Simulation summary

Crystal & Symmetry & Method & Average volume per atom [Å^3/atom] & measured \\
\hline
YSi2 & Cmcm & GGA-PBEsol & 19 & YSi2 (P6/mmm): volume = 17.53 Å³/atom (diffraction) \\